Computed values

formula, space group, method, remark, top zone-centre optical mode [cm⁻¹], lab value
powellite (calcium molybdate), -, r²SCANh, without LO-TO splitting, 916, highest zone-centre phonon = 877 cm⁻¹ (Raman spectroscopy)
rhombohedral BiAlO₃, No. 161, r²SCAN0, without LO-TO splitting, 783, -
lead cobalt tungstate, No. 12, r²SCAN+U, without LO-TO splitting, 813, -
Ba3Sr4O7, Immm, HSE06, without LO-TO splitting, 445, -
YBiO4, P2/c, r²SCANh, without LO-TO splitting, 664, -
WO(PO4), Pna21, r²SCAN+U, without LO-TO splitting, 1258, -
strontium pyroniobate, No. 2, r²SCAN, without LO-TO splitting, 848, "Sr2Nb2O7 (Cmc21): highest zone-centre phonon = 864.9 cm⁻¹ (300 K, Raman scattering)"
Cd₃BeSe₄, No. 215, r²SCAN, without LO-TO splitting, 414, -
chalcopyrite silver aluminum sulfide, -, r²SCAN+rVV10, without LO-TO splitting, 448, -
ordered Mg₀.₂Zn₀.₈O, No. 156, r²SCANh, without LO-TO splitting, 660, -
CuNiMnO₄, No. 74, r²SCAN+U, without LO-TO splitting, 670, -
Sr2Ti6O11N2, Cm, r²SCANh, without LO-TO splitting, 909, -